ScRh$_4$Ga$_3$ in R$\bar{3}$m, neutral Sc vacancy, supercell of 32 atoms
functional: GGA-PBEsol
D(E) averaged from about 0.4 eV below to about 0.4 eV above E$_F$: 0.227 states/eV per atom

V4Rh4Co in I4/mmm, Cu substituting for Rh, 1 in 12
functional: r²SCAN
D(E) averaged from about 0.4 eV below to about 0.4 eV above E$_F$: 1.037 states/eV per atom

PdGeBi(100) in C2/m, 8.8 Å thin film
functional: HSE
remark: doubtful: it includes the strain energy of another functional's geometry
surface energy σ: 0.48 J m-2

MgPdNiIn in F$\bar{4}$3m
functional: SCAN
D(E) averaged from about 0.4 eV below to about 0.4 eV above E$_F$: 0.501 states/eV per atom

Ba$_5$CaMg$_4$(101) in P4/mmm, 4.2 Å thin film
functional: HSE
WF: 2.61 eV

UAsS(100) in P4/nmm, 9.5 Å thin film
functional: PBEsol+SOC
remark: doubtful: the cells may be in different spin or electronic states, so their differences needn't come from the stated change
net magnetization: 0.60 μB per atom

Ga$_8$Te$_3$Se$_5$ in Cm, neutral Cu at an interstitial site, 32-atom supercell, elemental reference states
functional: DFT-LDA
remark: doubtful: it includes the strain energy of another functional's geometry
E$_{form}$: 1.50 eV

Si$_3$CGe$_2$ in C222$_1$, neutral Ge vacancy (site 2 of 2), 24-atom supercell, elemental reference states
functional: vdW-DF3-opt2
remark: doubtful: it includes the strain energy of another functional's geometry
E$_{form}$: 2.03 eV

χ-WCo$_3$, Ge replacing W, 1 in every 6 substituted
functional: GGA-PBEsol
energy of substitution: 0.34 eV

SrPt$_2$Zn$_3$ in P6/mmm, neutral interstitial Sr, 36-atom supercell, elemental reference states
functional: SevenNet-l3i5 (machine-learned potential)
E$_{form}$: 2.33 eV

Mg$_5$Y(101) in P4/mmm, 16.7 Å thin film
functional: r²SCAN
avg. NN distance r$_{NN}$: 3.099 Å
vertical distance between the film's topmost and bottommost nuclei: 15.57 Å
min. internuclear distance: 3.003 Å

ScCuSe$_2$(110) in C2/m, 11.1 Å thin film
functional: HSE12s
ionization potential: 5.96 eV

alpha-Zn3P2 in P42/nmc
functional: PBEsol0
calculated width of the largest electronic gap close to E$_F$: 1.766 eV
calculated energy of the lowest unoccupied state relative to the highest occupied state: 1.766 eV
experiment: band gap = 1.5 eV (300 K, direct)

ScAuGa in P6$_3$/mmc
functional: r2SCAN+SOC
D(E) averaged from about 0.2 eV below to about 0.2 eV above E$_F$: 0.515 states/eV per atom

CaCoPdGe$_2$(100) in I$\bar{4}$m2, 6.1 Å thin film
functional: GGA-PBEsol
remark: doubtful
net magnetization: 0.04 μB per atom

YScCu$_2$O$_4$(11$\bar{2}$0) in P$\bar{3}$m1, 8.4 Å thin film
functional: DFT-LDA
calculated electronic band gap: 2.11 eV

Fe3Ga2 in R-3m, (11-20) surface, 4.0 Å film
functional: HSE12
remark: doubtful: the cells may be in different spin or electronic states, so their differences needn't come from the stated change
D(E) averaged from about 0.2 eV below to about 0.2 eV above E$_F$: 0.154 states/eV per atom
spin polarisation near the Fermi level: 58.21 %
highest spin moment of any atom: 3.290 Bohr magnetons

Fe$_2$PtNi(10$\bar{1}$0) in R$\bar{3}$m, 6.0 Å thin film
functional: GGA-PBEsol
avg. NN distance r$_{NN}$: 2.438 Å
vertical distance between the film's topmost and bottommost nuclei: 6.085 Å
min. internuclear distance: 2.335 Å

orthorhombic Cu$_2$ZnSiS$_4$, I replacing S (site 2 of 3), 1 in every 16 substituted
functional: r²SCAN
energy of substitution: 2.95 eV

rhombohedral LaNiO$_3$
functional: r²SCAN
calculated electronic band gap: 0.00 eV
experiment: band gap = 0 eV (a metal, no gap)

In$_4$GaAlN$_6$ in P3, neutral interstitial N, 36-atom supercell, elemental reference states
functional: r2SCAN+D3(BJ)
remark: doubtful: it includes the strain energy of another functional's geometry
E$_{form}$: 3.13 eV

BeTl$_2$SiTe$_4$(100) in I$\bar{4}$2m, 12.5 Å thin film
functional: DFT-LDA
ionization potential: 5.43 eV

AgIn$_2$SbTe$_2$ in I$\bar{4}$m2
functional: r²SCAN
Voigt–Reuss–Hill shear modulus: 16.18 GPa
VRH Young's modulus: 43.03 GPa
C$_{11}$: 69.11 GPa
C$_{12}$: 22.59 GPa
C$_{13}$: 34.94 GPa
C$_{33}$: 55.44 GPa

CsRbLi$_2$Se$_2$ in P4mm, neutral Se vacancy (site 1 of 2), supercell of 48 atoms
functional: DD-RSH-CAM+SOC
calculated width of the largest electronic gap close to E$_F$: 2.233 eV
calculated energy of the lowest unoccupied state relative to the highest occupied state: 1.962 eV